1. monoclinic Pt4SrP6 (C2/c, no. 15), neutral missing phosphorus atom (V(P)), 8f position, fractional coordinates 0.11, 0.48, 0.69, phosphorus-rich environment: r2SCAN formation enthalpy 4.01 eV
2. (110)-oriented tetragonal CoTa2 surface (I4/mcm, no. 140), top layer 2 Ta, then Ta: r2SCAN workfunction 3.85 eV
3. PdHfF6 (Fm-3m), (100) surface, ending in F over PdHfF4, from the bulk band edges: HSE06 conduction band minimum below the vacuum level 5.15 eV
4. Hf7ZrO16 (P1), O vacancy, site 1a at 0.19 0.55 0.4: HSE06 (+1/+2) charge transition level above the VBM 3.63 eV, (+1/+2) charge transition level below the CBM 2.27 eV, (0/+1) charge transition level above the VBM 4.11 eV, (0/+1) charge transition level below the CBM 1.80 eV
5. (0001)-oriented hexagonal Fe6Ge2Si surface (P-62m, no. 189), top layer Fe3Si, then Fe3Ge2 and, on the other side, top layer Fe3Ge2, then Fe3Si: r2SCAN average surface energy of the two slab faces 1.88 J m⁻², isotropic part of the mean tensile surface stress -0.1 N/m
6. (100)-oriented tetragonal Zn2Pd3Nb surface (P4/mmm, no. 123), top layer half a plane of Pd, then NbZn2: r2SCAN surface energy γ 1.98 J m⁻²
7. tetragonal Zn2EuGe2 (P4/nmm, no. 129), isolated As solute atom: r2SCAN (remark: it replaces Ge; with a chemical potential of -0.06 eV for the replaced atom) dissolution energy from the elemental solute -0.53 eV
8. tetragonal GeO2, substitutional silicon impurity at the germanium site (Si(Ge)): r2SCAN with HSE06 band edges spectral width of the emission at room temperature (e⁻ capture, initial q = +1) 0.60 eV
9. HfSiSe0.75S0.25 (P4/nmm), random alloy: r2SCAN+rVV10 formation energy -1.17 eV atom⁻¹
10. rhombohedral GaPd3Sc4 (R-3m, no. 166), neutral missing palladium atom (V(Pd)), Wyckoff 6c, x = 0, y = 0, z = 0.25, palladium-rich: r2SCAN formation enthalpy 2.16 eV
11. ErCuIn (P-62m), (10-10) surface, ending in In over Cu and, on the other side, ending in ErCuIn over In: r2SCAN average surface energy of the two slab faces 1.44 J m⁻², isotropic part of the mean tensile surface stress 0.9 N/m
12. cubic Sn4Zn3BaO12 (Im-3, no. 204), substitutional antimony impurity at the tin site (Sb(Sn)): r2SCAN with HSE06 band edges (0/+1) charge transition level above the VBM 2.95 eV, (0/+1) charge transition level below the CBM 0.01 eV
13. tetragonal MoCu2S4 (P-42m, no. 111): r2SCAN+rVV10 calculated monolayer bandgap Eg 1.37 eV, calculated minimum direct band gap of the monolayer 1.78 eV
14. trigonal HgMgSe2 (P3m1, no. 156), substitutional lithium impurity at the mercury site (Li(Hg)): HSE06 (-1/+1) charge transition level above the VBM 0.25 eV, (-1/+1) charge transition level below the CBM 0.90 eV
15. monoclinic CdMg2Se3 (Cc, no. 9), antisite selenium on the cadmium sublattice (Se(Cd)), in the growth regime where the defect forms most readily: r2SCAN+rVV10 with HSE06 band edges formation energy ΔEf with the Fermi level at the center of the bandgap 1.77 eV
16. hexagonal NbAs (P-6m2, no. 187): r2SCAN volume per atom 17.6 Å^3/atom; vs experimental value: NbAs (I41md): volume = 17.39 Å³/atom (diffraction)
17. trigonal GeSi3O8 (P3_221, no. 154), small electron polaron: r2SCAN EST 0.86 eV, Ec − Et 3.25 eV, strain energy of the distorted lattice 2.39 eV, activation energy for hopping 0.84 eV
18. orthorhombic Rh3LaSi2 (Imma, no. 74), neutral missing silicon atom (V(Si)), at the Si-rich extreme: r2SCAN formation energy before geometry optimization 3.61 eV, change in net magnetisation 0.0 μB
19. (10-12)-oriented trigonal Hf2YN3 surface (P-3m1, no. 164), top layer Hf2YN3, then Hf2YN3: r2SCAN workfunction 1.77 eV
20. (110)-oriented cubic Cd3HgSe4 surface (P-43m, no. 215), top layer HgCdSe2, then Cd2Se2, from the bulk band edges: r2SCAN+rVV10 ionization energy 5.93 eV
21. rutile SnO2 (P42/mnm), Sb on Sn's site next to a vacancy of Sn: PBE0 (remark: Sb_Sn–v_Sn(+1) can rearrange into a lower defect; the host may rearrange around Sb_Sn–v_Sn(+1); Sb_Sn–v_Sn can rearrange into a lower defect; v_Sn(0) can rearrange into a lower defect; the host may rearrange around v_Sn(0); v_Sn can rearrange into a lower defect) Eb ((Sb(Sn)-V(Sn))^+1 formed from Sb(Sn)^+1 + V(Sn)^0, energy cost of separating the pair) 0.61 eV
22. monoclinic ZrHfO4 (Pc, no. 7), yttrium-gallium pair (Y(Hf)–Ga(Hf)), chemically ordered alloy: HSE06 (remark: some electrons of Ga_Hf–Y_Hf(-4) may be the host's own; the host may rearrange around Ga_Hf–Y_Hf(-4); some electrons of Ga_Hf(-3) may be the host's own; the host may rearrange around Ga_Hf(-3)) Eb ((Ga(Hf)-Y(Hf))^-4 formed from Ga(Hf)^-3 + Y(Hf)^-1, energy cost of separating the pair) -0.39 eV
23. InVO4 (Cmcm), Si on V's site: r2SCAN with HSE06 band edges (remark: further charges may be stable) E_ZPL (electron capture, initial charge 0) 2.84 eV, Franck-Condon shift dFC for capture of an electron by a center of charge 0 1.02 eV, mean phonon energy Eph for capture of an electron by the 0 charge state 69 meV, lower limit of the Huang-Rhys parameter for electron capture at q = 0 14.8, classical barrier for nonradiative electron capture in the 0 charge state 0.82 eV, emission peak energy for radiative electron capture in charge state 0 1.83 eV
24. orthorhombic-I HfO2, interstitial hydrogen atom (H(i)), in the growth regime where the defect forms most readily: r2SCAN with HSE06 band edges formation energy ΔEf with the Fermi level at the center of the bandgap 1.07 eV
25. (0001)-oriented hexagonal PdLi2 surface (P6/mmm, no. 191), top layer half a plane of Li, then Pd: r2SCAN workfunction 2.87 eV
26. monoclinic HfLi2O3 (C2/c, no. 15), substitutional chlorine impurity at the oxygen site (Cl(O)), Wyckoff position 8f (0.23, 0.42, 0.51): r2SCAN with HSE06 band edges ZPL (h⁺ capture at q = 0) 5.52 eV, Franck-Condon shift dFC for capture of a hole by a center of charge 0 1.31 eV, mean phonon energy Eph for capture of a hole by the 0 charge state 63 meV, HR factor S, lower limit (h⁺ capture, charge state 0) 20.8, classical barrier height Eb for nonradiative h⁺ capture at q = 0 3.37 eV, peak emission energy Eem for hole capture at charge 0 (if radiative) 4.21 eV
27. cubic Y2SrO4 (Fd-3m, no. 227), substitutional fluorine impurity at the oxygen site (F(O)): r2SCAN with HSE06 band edges (remark: further charges may be stable) ZPL (h⁺ capture at q = -1) 5.06 eV, Franck-Condon shift dFC for capture of a hole by a center of charge -1 0.76 eV, mean phonon energy Eph for capture of a hole by the -1 charge state 49 meV, HR factor S, lower limit (h⁺ capture, charge state -1) 15.6, classical barrier height Eb for nonradiative h⁺ capture at q = -1 6.12 eV, peak emission energy Eem for hole capture at charge -1 (if radiative) 4.31 eV
28. (10-11)-oriented apatite-type Sr5As3O12F surface, top layer half a plane of O, then Sr, O, half a plane of O and SrAsO: r2SCAN occupied surface-state energy referenced to the valence band top 0.30 eV, onset of empty surface states below the bulk CB edge 0.19 eV, direction-averaged surface stress (tensile positive) 0.0 N/m
29. C6H8CdN10O4 (C2/c), (11-1) surface, ending in H (out of NH) over H (out of CH), N (out of ON), Cd, O (out of ON), C (out of CH), CO, N (out of NH) and NH2, from the bulk band edges: r2SCAN+rVV10 conduction band minimum below the vacuum level 2.01 eV
30. monoclinic Ta2ZrSe6 (C2/m, no. 12): r2SCAN+rVV10 monolayer thickness t (top to bottom atomic plane) 3.27 Å, layer strain upon isolation from the bulk 0.0 %, basal spacing of the crystal 6.26 Å, minimum interlayer atom–atom distance 3.59 Å
31. (100)-oriented tetragonal CuBiOSe surface (P4/nmm, no. 129), top layer CuBiOSe, then CuBiOSe, from the bulk band edges: HSE06 ionization energy 4.64 eV
32. AlZr3C2 MAX phase: r2SCAN volume per atom 16.0 Å^3/atom